DFT results

## rock-salt NaBr, (111) in-plane biaxial strain of +1.5%, no out-of-plane cell relaxation
GGA-PBE results
lowest ω_opt(Γ) (< 0 if imaginary): 115.5 1/cm
direction-averaged optical dielectric constant: 2.803
n_avg (long-wavelength limit, mean over directions): 1.674
birefringence (ne − no): 0.000
experimental value: unstrained NaBr (Fm-3m): refractive index = 1.6412 (at 589.3 nm); unstrained NaBr (NaCl structure, Fm-3m): electronic permittivity = 2.62 (square of refractive index)

## GeO2 (#205)
rigid-ion Morse (force field) results
volume per atom: 8.9 Å^3/atom
experimental value: GeO2 (P42/mnm): volume = 9.21 Å³/atom (diffraction)

## SrCaHf2O6 (Imm2)
LDA results
formation energy: -3.80 eV/atom

## FeNiB2 (#38), (001) in-plane biaxial strain of +1%
GGA-PBEsol results
near-Fermi-level density of states (DOS, window half-width ≈ 0.2 eV): 0.461 states/eV per atom
mean Fermi velocity ⟨vF⟩: 2.969 10⁵ m/s
spin polarization around the Fermi energy: 5.91 %
highest spin magnetic moment among all atomic sites: 0.970 Bohr magnetons
elastic strain energy: 2.416 meV per atom
mean biaxial stress (tension positive): 4.952 GPa

## Hf2N (#136), (110) in-plane biaxial strain of +2.4%
PET-OMat-S (machine-learned potential) results
volume per atom: 16.0 Å^3/atom

## ordered Sc0.25In0.25Al0.5N (#10), (001) in-plane biaxial strain of +2%
GGA-PBE results
elastic strain energy: 12.14 meV per atom
mean biaxial stress (tension positive): 9.262 GPa

## ordered K0.75Rb0.25F (#65)
PET-MAD-S 1.6 (machine-learned potential) results
remark: without LO-TO splitting
highest-frequency Γ mode without LO–TO splitting: 271 1/cm

## InAgO (#93)
r²SCAN results
volume per atom: 20.4 Å^3/atom

## ordered PtGe0.125Si0.875 (#6)
GGA-PBEsol results
smallest first-neighbour distance of platinum: 2.406 Å
maximum distance from Pt to its first-shell neighbors: 2.967 Å

## ordered Hf0.5Zr0.5C (#123)
GGA-PBE results
volume per atom: 12.8 Å^3/atom

## Fe2CoNiB4 (#6)
MACE-MPA-0 (machine-learned potential) results
Voigt–Reuss–Hill shear modulus: 126.0 GPa
Young's modulus (Voigt–Reuss–Hill average): 324.3 GPa
Poisson's ratio (Voigt–Reuss–Hill average): 0.287
longitudinal sound velocity vl (polycrystalline): 7.629 km s⁻¹
aggregate shear-wave velocity VS: 4.173 km s⁻¹
Debye temperature (elastic): 698.1 K

## SnSi3Ge4 (Pmm2), -1% biaxial strain in the (001) plane
PET-OMat-S (machine-learned potential) results
lowest ω_opt(Γ) (< 0 if imaginary): 58.18 1/cm

## Pb5C3Ge2 (#156)
r²SCAN results
a-axis length: 3.766 Å
unit cell dimension c: 19.38 Å
ρ: 8.488 g/cm3
mean NN distance: 2.448 Å
smallest first-neighbour distance of carbon: 2.283 Å
maximum distance from C to its first-shell neighbors: 2.316 Å

## MgPb3S2Se2 (#8)
mBJ results
computed smallest direct gap: 1.772 eV

## KYPdO3 (#44)
r²SCAN results
computed bandgap: 1.12 eV

## Mo2SSe3 (P-6m2)
PET-OMAD-S+D3(BJ) (machine-learned potential) results
ΔE relative to the P3m1 configuration: -0.092 meV per atom